Computed values

Within r2SCAN, ScSn (I4<sub>1</sub>/amd, No. 141) is found to have a cell volume per atom of 22.7 Å^3/atom.
Within r2SCAN, Hf3NbPb2C2 (P3m1) is found to have a cell volume per atom of 17.6 Å^3/atom.
NaLi<sub>5</sub>Sb<sub>2</sub> (R3m, No. 160) was studied in r2SCAN, where its cell volume per atom equals 19.4 Å^3/atom.
Within r2SCAN, LiRh<sub>2</sub>Al (Fm-3m, No. 225) is found to have a cell volume per atom of 12.6 Å^3/atom.
Sc<sub>2</sub>TeO<sub>6</sub> (P-31m, No. 162) was studied in r2SCAN, where its cell volume per atom equals 11.3 Å^3/atom.
BaNiF<sub>6</sub> (R-3m, No. 166) was studied in r2SCAN+U, where its cell volume per atom equals 13.5 Å^3/atom.
Within r2SCAN, ZrV<sub>2</sub>O<sub>7</sub> (P2<sub>1</sub>/c, No. 14) is found to have a cell volume per atom of 18.4 Å^3/atom.
PbIBr (P2<sub>1</sub>/m, No. 11) was studied in rev-vdW-DF2, where its cell volume per atom equals 39.0 Å^3/atom.
Within r2SCAN+rVV10, SnBr2 (P-3m1) is found to have a cell volume per atom of 33.8 Å^3/atom.
Within r2SCAN+rVV10, RbSnAs (P6<sub>3</sub>mc, No. 186) is found to have a cell volume per atom of 33.3 Å^3/atom.
MgIr<sub>6</sub> (R-3, No. 148) was studied in r2SCAN, where its cell volume per atom equals 14.4 Å^3/atom.
delafossite CuScO<sub>2</sub> (R-3m, No. 166) was studied in r2SCAN, where its cell volume per atom equals 12.7 Å^3/atom. Experiment gives it a volume of 12.75 Å³/atom (diffraction).
Within r2SCAN, IrSI (F-43m) is found to have a cell volume per atom of 26.0 Å^3/atom.
Within r2SCAN+rVV10, Nb<sub>3</sub>TeCl<sub>7</sub> (P-3m1, No. 164) is found to have a cell volume per atom of 23.6 Å^3/atom.
PdPS (Pbcn, No. 60) was studied in r2SCAN, where its cell volume per atom equals 18.7 Å^3/atom.
Within r2SCAN, Cs<sub>3</sub>Pb<sub>2</sub>F<sub>7</sub> (C2/c, No. 15) is found to have a cell volume per atom of 23.6 Å^3/atom.
Within r2SCAN+rVV10, α-CuAlCl<sub>4</sub> is found to have a cell volume per atom of 23.4 Å^3/atom. Measurements on CuAlCl4 (Pna21) find a volume of 25.06 Å³/atom (293 K, diffraction).
Mg<sub>6</sub>CoGe<sub>2</sub>H<sub>6</sub> (Immm, No. 71) was studied in r2SCAN, where its cell volume per atom equals 12.8 Å^3/atom.
Within r2SCAN, FeInO<sub>3</sub> (R3m, No. 160) is found to have a cell volume per atom of 11.8 Å^3/atom. In the lab, FeInO3 (P63/mmc) shows a volume of 11.67 Å³/atom (296 K, diffraction).
NH<sub>3</sub>F (R-3m, No. 166) was studied in r2SCAN+rVV10, where its cell volume per atom equals 7.9 Å^3/atom.
NaNbTe2 (R3m) was studied in r2SCAN+rVV10, where its cell volume per atom equals 25.1 Å^3/atom.
CrIr (P4/mmm, No. 123) was studied in r2SCAN, where its cell volume per atom equals 13.6 Å^3/atom.
Within r2SCAN+rVV10, Li2CeCu2Si2 (R-3m) is found to have a cell volume per atom of 16.2 Å^3/atom.
Within r2SCAN, FeNiSb2 (P-3m1) is found to have a cell volume per atom of 18.1 Å^3/atom.